First-principles data

* PbV₂O₆ (lead vanadium oxide) (space group P-31m): rMS-RPBEl (remark: doubtful) electron effective mass 1.86 mₑ
* Ca₃OSi (space group Imma), -1% uniaxial strain along [100]: GW (G₀W₀@r2SCAN) theoretical direct band gap 0.928 eV [observed: unstrained Ca3OSi (Imma): band gap 0.87 eV (powder, diffuse reflectance)]
* ordered Sc₀.₂₅Al₀.₇₅N (space group R3m), -1.5% biaxial strain in the (11-20) plane: HSE06 theoretical direct band gap 4.453 eV, E_strained − E_unstrained 6.649 meV per atom, direction-averaged in-plane stress σ_ip (positive for tension) -6.122 GPa
* MgCdZn₂O₄ (magnesium cadmium zinc oxide) (space group R3m): r2SCAN hole eff. mass (directional harmonic avg.) 0.653 mₑ
* Mg₂ZrTiO₆ (magnesium zirconium titanium oxide) (space group R3), +3% biaxial strain in the (11-20) plane: HSE06 lowest photon energy hν with α ≥ 10 μm⁻¹ 5.364 eV, reflectance (589 nm) 11.67 %, refractive index at 589 nm 2.038, optical constant k at λ = 589 nm 0.000, refractive index at 193 nm 2.181, optical constant k at λ = 193 nm 0.813
* Y2Ir6B (space group Fm-3m), +2% biaxial strain in the (001) plane: HSE06 cell volume per atom 15 Å^3/atom
* TaPd₂Au intermetallic (space group I4/mmm): WC theoretical VBM–CBM gap 0.0 eV
* Ta₂V₃Rh intermetallic (space group R-3m): PBEsol K_0 233 GPa
* Ag₆Cu intermetallic (space group C2/m), +5.4% shear strain between [100] and [010]: EAM (force field) E_strained − E_unstrained 7.047 meV per atom, shearing stress 2.606 GPa
* HfSnSe₄ (hafnium tin selenide) (space group C2/m): MACE-MPA-0 (machine-learned potential) (remark: doubtful: it includes the strain energy of another functional's geometry) ΔE_f -0.8 eV atom⁻¹
* Cr4N (space group Pm-3m): LDA theoretical VBM–CBM gap 0.0 eV
* GaMgN₃Si (space group Cc): HSE06 theoretical direct band gap 5.108 eV, hole eff. mass (directional harmonic avg.) 1.233 mₑ